Computed values

When MnAlBO5 in P2_1/c is calculated with r2SCAN+U, the calculated band gap is 2.33 eV.
We ran r2SCAN on Ga2SiO5 in P321 and found that its calculated band gap is 3.77 eV.
When MgSc2ON2 in P2_1/m is calculated with r2SCAN, the calculated band gap is 1.66 eV.
When ScZrPS6 in C2/c is calculated with HSE06, the calculated band gap is 2.31 eV.
When RhPtInSb in Pmn2_1 is calculated with r2SCAN+rVV10, the calculated band gap is 0.00 eV.
When CaCdO2 in P4/mmm is calculated with HSE06, the calculated band gap is 1.79 eV. In the lab, Cd0.5Ca0.5O (alloy, Fm-3m) shows an optical gap of 2.83 eV.
We ran r2SCAN on Ni9S8 in Fm-3m and found that its calculated band gap is 0.00 eV.
We ran DD-r2SCANH with spin-orbit coupling on SrLuAgTe3 in Cmcm and found that its calculated band gap is 1.45 eV.
When Cd2TeSe in P-4m2 is calculated with G0W0 with spin-orbit coupling, the calculated band gap is 1.30 eV.
We ran HSE06 on Si2O3NH in R-3m and found that its calculated band gap is 5.94 eV.
When Ca4Pd3RhF16 in P-1 is calculated with PBE0, the calculated band gap is 3.35 eV.
When NaBrF2 in R-3m is calculated with HSE06, the calculated band gap is 3.15 eV.
When SrIrO4 in Pbcm is calculated with HSE06, the calculated band gap is 1.20 eV.
We ran r2SCAN on Sc3AlC2OF2 in P63mc and found that its calculated band gap is 0.28 eV.
We ran r2SCAN on AgNbF6 in Fm-3m and found that its calculated band gap is 3.04 eV.
We ran HSE06 on CaIrO4 in P2/c and found that its calculated band gap is 2.07 eV.
We ran HSE06 on Ge2SeS in Pnma and found that its calculated band gap is 0.40 eV. Measurements on Ge2SeS (alloy, Pnma) find a band gap of 1.28 eV (optical absorption).
We ran r2SCAN on Ba2Mn2P3H in Cmcm and found that its calculated band gap is 0.44 eV.
We ran r2SCAN on CaCdVO3Te in P4/nmm and found that its calculated band gap is 0.00 eV.
When TiNbSn2 in Pmm2 is calculated with r2SCAN, the calculated band gap is 0.00 eV.
When RuIrTaSe6 in C2/m is calculated with r2SCAN+rVV10, the calculated band gap is 0.27 eV.
When Co2MnSiO6 in P2/c is calculated with r2SCAN+U, the calculated band gap is 0.69 eV.
When defect chalcopyrite HgAl2Se4 is calculated with HSE06, the calculated band gap is 2.41 eV.
When NiGe2O5 in P-1 is calculated with HSE06, the calculated band gap is 3.64 eV.
We ran r2SCAN on zirconium nitride fluoride in F-43m and found that its calculated band gap is 3.66 eV.
When Ba5Mn2Cu2Al2As6Te2 in I-4m2 is calculated with HSE06, the calculated band gap is 0.60 eV.
We ran HSE06 on Nd2NiPtO6 in P2_1/c (remark: 4f levels left out) and found that its calculated band gap is 3.48 eV.
We ran r2SCAN on ZnGa2SnO6 in P63mc (no spin) and found that its calculated band gap is 2.40 eV.
We ran HSE06 on CsRb2TlAt4 in R-3m and found that its calculated band gap is 3.25 eV.
We ran r2SCAN on Al5B3C6 in Cm and found that its calculated band gap is 1.69 eV.
When CsVWO6 in Cc is calculated with HSE06, the calculated band gap is 4.14 eV.
When ScRuSn2 in P42/mnm is calculated with r2SCAN, the calculated band gap is 0.00 eV.